Simulation summary

| crystal | symmetry | system | functional | volume [Å³/atom] | observed |
|---|---|---|---|---|---|
| orthorhombic PTaO4 | Cmmm | - | DFT (PBE) | 11 | - |
| orthorhombic ordered AlP0.5As0.25Sb0.25 | Pmm2 | ε_[010] = -1%, uniaxial | DFT (PBEsol) | 23 | - |
| orthorhombic ordered Ba1.5Sr0.5Bi | Immm | biaxial ε_∥ = +0.75%, (010) plane | DFT (PBE) | 46 | - |
| C15 ScAl2 | - | - | DFT (PBE) | 18 | - |
| tetragonal CeRu2Si2 | I4/mmm | ε_[100] = -2%, uniaxial | PET-OMat-S (machine-learned potential) | 17 | unstrained CeRu2Si2 (I4/mmm): volume = 17.15 Å³/atom (diffraction) |
| tetragonal ordered Hf0.75Zr0.25O2 | I-42m | biaxial ε_∥ = +3%, (100) plane | PET-MAD-S 1.6 (machine-learned potential) | 12 | - |
| 1T-NbSe2 | - | - | rev-vdW-DF2 | 22 | NbSe2 (P-6m2): volume = 21.56 Å³/atom (diffraction) |
| tetragonal ordered BeSn0.5Si0.5N2 | I-4 | - | DFT-LDA | 9 | - |
| PtPd3Ge2Si2 | Pm | - | r2SCAN meta-GGA | 16 | - |
| monoclinic Mg10GeBi | C2 | - | DFT-LDA | 22 | - |
| PbSiCSn | Cm | - | DFT (PBEsol) | 21 | - |
| Ca2GaTaO6 | I4/m | - | DFT (PBEsol) | 12 | - |